DFT (PBEsol) predicts that CaSe (P63/mmc) has a modulus of rigidity (Hill average) of 11.39 GPa, a modulus of elasticity (Hill average) of 31.21 GPa and a Hill-averaged Poisson ratio of 0.370. Experimentally, CuBr (F-43m) has a C11 of 43.5 GPa, a C12 of 34.9 GPa and a C44 of 14.7 GPa. DFT (PBEsol) predicts that γ-CuBr has a modulus of rigidity (Hill average) of 12.29 GPa, a modulus of elasticity (Hill average) of 34.30 GPa, an elastic tensor component C11 of 63.26 GPa, an elastic tensor component C12 of 50.05 GPa, an elastic tensor component C44 of 18.62 GPa and a Hill-averaged Poisson ratio of 0.395. MACE-MPA-0 (machine-learned potential) predicts that Ti2InB (P63/mmc) has a modulus of rigidity (Hill average) of 55.78 GPa, a modulus of elasticity (Hill average) of 145.8 GPa, an elastic tensor component C11 of 192.1 GPa, an elastic tensor component C12 of 96.87 GPa, an elastic tensor component C13 of 85.16 GPa and an elastic tensor component C33 of 215.0 GPa. Experiment gives CsCl (cubic, Pm-3m) a shear modulus of 10 GPa (polycrystal, 293 K) and a Young's modulus of 25 GPa (polycrystal, 293 K). DFT (PBEsol) predicts that rock-salt CsCl (Fm-3m) has a modulus of rigidity (Hill average) of 6.66 GPa, a modulus of elasticity (Hill average) of 17.38 GPa, an elastic tensor component C11 of 34.16 GPa, an elastic tensor component C12 of 5.20 GPa and an elastic tensor component C44 of 3.72 GPa. PET-MAD-S 1.6 (machine-learned potential) gives Al4P3As (R3m) a modulus of rigidity (Hill average) of 45.39 GPa, a modulus of elasticity (Hill average) of 113.7 GPa, an elastic tensor component C11 of 146.3 GPa, an elastic tensor component C12 of 46.70 GPa, an elastic tensor component C13 of 36.71 GPa and an elastic tensor component C33 of 156.7 GPa. PET-OMAD-S (machine-learned potential) gives rock-salt YSe a modulus of rigidity (Hill average) of 24.12 GPa, a modulus of elasticity (Hill average) of 65.51 GPa, an elastic tensor component C11 of 201.4 GPa, an elastic tensor component C12 of 14.75 GPa, an elastic tensor component C44 of 4.93 GPa and a Hill-averaged Poisson ratio of 0.358. DFT (PBEsol) predicts that Be4Te3Se (P-43m) has a modulus of rigidity (Hill average) of 43.17 GPa, a modulus of elasticity (Hill average) of 105.8 GPa, an ω_max(Γ) of the simulation cell of 561.8 cm-1, a mixing enthalpy with respect to F-43m BeTe and F-43m BeSe of 26.03 meV/atom, a Hill-averaged Poisson ratio of 0.225 and a longitudinal wave velocity of the polycrystalline aggregate of 4.942 km s⁻¹. In the lab, ZnO (P63mc) shows a shear modulus of 45 GPa (hexagonal, polycrystal, 293 K), a Young's modulus of 119 GPa (ceramic, 298 K, 0.5% porosity), a Poisson's ratio of 0.351 (ceramic, 298 K, 0.5% porosity), a longitudinal speed of sound of 6.4 km/s (300 K) and a transverse speed of sound of 2.8 km/s (ZnO structure, polycrystal). PET-OMAD-S (machine-learned potential) predicts that zincite (ZnO) has a modulus of rigidity (Hill average) of 38.40 GPa, a modulus of elasticity (Hill average) of 105.7 GPa, an energy difference ΔE vs. the rock salt (B1) structure of -111.2 meV/atom, a Hill-averaged Poisson ratio of 0.377, a longitudinal wave velocity of the polycrystalline aggregate of 5.820 km s⁻¹ and an isotropic aggregate V_S of 2.591 km s⁻¹. PET-OMAD-S (machine-learned potential) predicts that Y3Tl2Zn (P-3m1) has a modulus of rigidity (Hill average) of 23.30 GPa, a modulus of elasticity (Hill average) of 62.00 GPa, an ω_max(Γ) of the simulation cell of 152.6 cm-1, a mixing enthalpy with respect to Pm-3m YTl and Pm-3m YZn of -3.706 meV/atom, a Hill-averaged Poisson ratio of 0.330 and a longitudinal wave velocity of the polycrystalline aggregate of 3.328 km s⁻¹. EAM (force field) predicts that AgCuAl2 (P3m1) (remark: doubtful: it relaxed to a cell whose proportions differ from the given one's by over 8%) has a modulus of rigidity (Hill average) of 30.83 GPa, a modulus of elasticity (Hill average) of 83.95 GPa, an elastic tensor component C11 of 163.4 GPa, an elastic tensor component C12 of 93.82 GPa, an elastic tensor component C13 of 71.33 GPa and an elastic tensor component C33 of 125.7 GPa. DFT (PBEsol) gives Al3PN2 (Cmc21) a modulus of rigidity (Hill average) of 79.11 GPa, a modulus of elasticity (Hill average) of 202.2 GPa, an ω_max(Γ) of the simulation cell of 675.1 cm-1, a mixing enthalpy with respect to P63mc AlN and P63mc AlP of 120.4 meV/atom, a Hill-averaged Poisson ratio of 0.278 and an estimated Vickers hardness (empirical correlation) of 11.95 GPa. MACE-MPA-0 (machine-learned potential) gives Ta2VWC2 (P3m1) a modulus of rigidity (Hill average) of 125.4 GPa, a modulus of elasticity (Hill average) of 328.0 GPa, an elastic tensor component C11 of 489.2 GPa, an elastic tensor component C12 of 183.3 GPa, an elastic tensor component C13 of 179.4 GPa and an elastic tensor component C33 of 498.4 GPa. PET-MAD-S 1.6 (machine-learned potential) gives MoTiN2 (R3m) a modulus of rigidity (Hill average) of 37.70 GPa, a modulus of elasticity (Hill average) of 106.9 GPa, an elastic tensor component C11 of 265.1 GPa, an elastic tensor component C12 of 144.7 GPa, an elastic tensor component C13 of 198.1 GPa and an elastic tensor component C33 of 441.7 GPa. Experimentally, BP (F-43m) at ambient pressure has a shear modulus of 136 GPa and a Young's modulus of 324 GPa. DFT (PBEsol) gives wurtzite BP (at 16 GPa) a modulus of rigidity (Hill average) of 180.1 GPa, a modulus of elasticity (Hill average) of 427.6 GPa, an elastic tensor component C11 of 499.9 GPa, an elastic tensor component C12 of 109.6 GPa and an elastic tensor component C13 of 65.26 GPa. Experimentally, ZrN (Fm-3m) has a shear modulus of 157 GPa (cubic rocksalt), a Young's modulus of 510 GPa (fcc), a C11 of 471 GPa (295 K, neutron scattering), a C12 of 88 GPa (rock salt), a C44 of 138 GPa (rock salt) and a Poisson's ratio of 0.25. PET-OMAD-S (machine-learned potential) gives B1 ZrN a modulus of rigidity (Hill average) of 134.1 GPa, a modulus of elasticity (Hill average) of 339.1 GPa, an elastic tensor component C11 of 530.4 GPa, an elastic tensor component C12 of 94.76 GPa, an elastic tensor component C44 of 95.86 GPa and a Hill-averaged Poisson ratio of 0.265. In the lab, GeO2 (P42/mnm) shows a shear modulus of 150 GPa (tetragonal), a Young's modulus of 378 GPa (tetragonal), a C11 of 337.2 GPa (rutile structure, 298 K), a C12 of 188.2 GPa (rutile structure, 298 K), a C13 of 187.4 GPa (rutile structure, 298 K) and a C33 of 599.4 GPa (rutile structure, 298 K). PET-OMAD-S (machine-learned potential) gives rutile GeO2 (P42/mnm) a modulus of rigidity (Hill average) of 128.0 GPa, a modulus of elasticity (Hill average) of 323.4 GPa, an elastic tensor component C11 of 281.3 GPa, an elastic tensor component C12 of 181.2 GPa, an elastic tensor component C13 of 164.6 GPa and an elastic tensor component C33 of 528.9 GPa. DFT (PBEsol) predicts that half-Heusler LiCdN (F-43m) has a modulus of rigidity (Hill average) of 29.72 GPa, a modulus of elasticity (Hill average) of 80.96 GPa, an elastic tensor component C11 of 199.2 GPa, an elastic tensor component C12 of 46.90 GPa, an elastic tensor component C44 of 13.89 GPa and a Hill-averaged Poisson ratio of 0.362. DFT (PBEsol) predicts that delafossite CuRhO2 (R-3m) has a modulus of rigidity (Hill average) of 46.19 GPa, a modulus of elasticity (Hill average) of 128.1 GPa, an elastic tensor component C11 of 235.2 GPa, an elastic tensor component C12 of 114.4 GPa and an elastic tensor component C13 of 171.6 GPa. PET-OMAD-S (machine-learned potential) predicts that scheelite-type NaO4I (I41/a) has a modulus of rigidity (Hill average) of 11.83 GPa, a modulus of elasticity (Hill average) of 31.11 GPa, an elastic tensor component C11 of 48.31 GPa, an elastic tensor component C12 of 22.22 GPa, an elastic tensor component C13 of 18.24 GPa and an elastic tensor component C33 of 39.69 GPa. PET-OMAD-S (machine-learned potential) predicts that MgZn3O4 (Cm) has a modulus of rigidity (Hill average) of 40.08 GPa, a modulus of elasticity (Hill average) of 109.4 GPa, an ω_max(Γ) of the simulation cell of 543.0 cm-1, a mixing enthalpy with respect to P63mc ZnO and P63mc MgO of -4.034 meV/atom, a Hill-averaged Poisson ratio of 0.365 and a longitudinal wave velocity of the polycrystalline aggregate of 6.153 km s⁻¹. PET-OMat-S (machine-learned potential) gives Cs2SnBr2Cl4 (I4/mmm) a modulus of rigidity (Hill average) of 4.15 GPa, a modulus of elasticity (Hill average) of 10.61 GPa, an ω_max(Γ) of the simulation cell of 272.3 cm-1, a Hill-averaged Poisson ratio of 0.280, a longitudinal wave velocity of the polycrystalline aggregate of 1.974 km s⁻¹ and an isotropic aggregate V_S of 1.091 km s⁻¹. As measured, LaSi (Pnma) has a Debye temperature of 317 K (ceramic, calorimetric, heat capacity). PET-OMAD-S (machine-learned potential) gives FeB-type LaSi a modulus of rigidity (Hill average) of 31.83 GPa, a modulus of elasticity (Hill average) of 82.29 GPa, a Hill-averaged Poisson ratio of 0.293, a longitudinal wave velocity of the polycrystalline aggregate of 4.406 km s⁻¹, an isotropic aggregate V_S of 2.385 km s⁻¹ and a θ_D from elastic constants of 271.8 K. DFT (PBEsol) gives ZrSiSe (P4/nmm) a modulus of rigidity (Hill average) of 81.60 GPa, a modulus of elasticity (Hill average) of 198.6 GPa, an elastic tensor component C11 of 240.9 GPa, an elastic tensor component C12 of 71.23 GPa, an elastic tensor component C13 of 80.71 GPa and an elastic tensor component C33 of 137.9 GPa. PET-OMat-S (machine-learned potential) gives In3P2Sb (Imm2) a modulus of rigidity (Hill average) of 26.48 GPa, a modulus of elasticity (Hill average) of 67.23 GPa, a Hill-averaged Poisson ratio of 0.269, an estimated Vickers hardness (empirical correlation) of 3.998 GPa, a longitudinal wave velocity of the polycrystalline aggregate of 4.114 km s⁻¹ and an isotropic aggregate V_S of 2.311 km s⁻¹. PET-OMAD-S (machine-learned potential) gives BaPbW2O8 (I-4) a modulus of rigidity (Hill average) of 22.13 GPa, a modulus of elasticity (Hill average) of 59.63 GPa, an ω_max(Γ) of the simulation cell of 901.1 cm-1, a mixing enthalpy with respect to I41/a PbWO4 and I41/a BaWO4 of 5.490 meV/atom, a Hill-averaged Poisson ratio of 0.347 and a longitudinal wave velocity of the polycrystalline aggregate of 3.571 km s⁻¹. DFT (PBEsol) predicts that α-LiGaO2 has a modulus of rigidity (Hill average) of 81.39 GPa, a modulus of elasticity (Hill average) of 202.8 GPa, an elastic tensor component C11 of 334.2 GPa, an elastic tensor component C12 of 98.16 GPa and an elastic tensor component C13 of 42.39 GPa. DFT (PBEsol) predicts that NbV3Fe4Sb4 (P-43m) has a modulus of rigidity (Hill average) of 65.48 GPa, a modulus of elasticity (Hill average) of 175.1 GPa, an ω_max(Γ) of the simulation cell of 346.0 cm-1, a mixing enthalpy with respect to F-43m NbFeSb and F-43m VFeSb of 11.21 meV/atom, a Hill-averaged Poisson ratio of 0.337 and a longitudinal wave velocity of the polycrystalline aggregate of 5.677 km s⁻¹. Measurements on Tc (P63/mmc) find a shear modulus of 122 GPa (hcp, polycrystal, 298 K) and a Young's modulus of 328 GPa (hcp, polycrystal, 78 K). PET-OMAD-S (machine-learned potential) predicts that hcp Tc has a modulus of rigidity (Hill average) of 103.5 GPa, a modulus of elasticity (Hill average) of 276.0 GPa, an elastic tensor component C11 of 396.9 GPa, an elastic tensor component C12 of 230.8 GPa, an elastic tensor component C13 of 191.3 GPa and an elastic tensor component C33 of 464.2 GPa. DFT-LDA gives In3GaSb4 (P-43m) a modulus of rigidity (Hill average) of 24.19 GPa, a modulus of elasticity (Hill average) of 62.45 GPa, an ω_max(Γ) of the simulation cell of 201.7 cm-1, a mixing enthalpy with respect to F-43m GaSb and F-43m InSb of 9.491 meV/atom, a Hill-averaged Poisson ratio of 0.291 and an estimated Vickers hardness (empirical correlation) of 3.653 GPa. PET-OMAD-S (machine-learned potential) gives Sc4Sb3P (Pm-3m) a modulus of rigidity (Hill average) of 39.30 GPa, a modulus of elasticity (Hill average) of 99.90 GPa, an ω_max(Γ) of the simulation cell of 249.5 cm-1, a mixing enthalpy with respect to Fm-3m ScSb and Fm-3m ScP of 87.47 meV/atom, a Hill-averaged Poisson ratio of 0.271 and a longitudinal wave velocity of the polycrystalline aggregate of 4.901 km s⁻¹. DFT (PBEsol) gives half-Heusler HfPtGe ((110)-plane biaxial strain: +1%) a modulus of rigidity (Hill average) of 64.12 GPa, a modulus of elasticity (Hill average) of 169.2 GPa, a strain energy per atom of 2.745 meV/atom, an average in-plane stress (σ_xx + σ_yy)/2 (tensile > 0) of 2.682 GPa and a Hill-averaged Poisson ratio of 0.319. When BAs (F-43m) is measured, the shear modulus is 128 GPa (cubic), the Young's modulus is 388 GPa (cubic, single crystal), the C11 is 285 GPa (cubic, single crystal, 298 K), the C12 is 76 GPa (single crystal, 295 K, picosecond interferometry) and the C44 is 173 GPa (single crystal, 295 K, picosecond interferometry). DFT (PBEsol) predicts that cubic BAs has a modulus of rigidity (Hill average) of 129.0 GPa, a modulus of elasticity (Hill average) of 296.3 GPa, an elastic tensor component C11 of 277.8 GPa, an elastic tensor component C12 of 71.67 GPa and an elastic tensor component C44 of 150.0 GPa.